Calculated properties

## TiAlSi (P-62m)
DFT-PBEsol results
bulk resistivity at room temperature: 67 μΩ-cm

## TaNi6In (P-6m2)
DFT (r2SCAN) results
bulk resistivity at room temperature: 38 μΩ-cm

## LaTiSi₃ (P6₃/mmc)
DFT (r2SCAN) results
bulk resistivity at room temperature: 24 μΩ-cm

## AuPd (I4₁/amd)
DFT-PBEsol results
bulk resistivity at room temperature: 4 μΩ-cm
expt.: AuPd (alloy, Fm-3m): resistivity = 23.53 μΩ cm (293 K, recommended value from a critical evaluation of measurements)

## Hf₂TaMo₃ (Cmm2)
DFT-PBEsol results
bulk resistivity at room temperature: 25 μΩ-cm

## MoCu₂ (Fd-3m), on the lattice of MoNi2
DFT-PBEsol results
bulk resistivity at room temperature: 18 μΩ-cm

## CaPdAlSi2 (I-4m2)
DFT-PBEsol results
bulk resistivity at room temperature: 14 μΩ-cm

## Hf₄Al₃ (P6/mmm)
DFT-PBEsol results
remark: doubtful: two programs disagree under PBEsol
bulk resistivity at room temperature: 22 μΩ-cm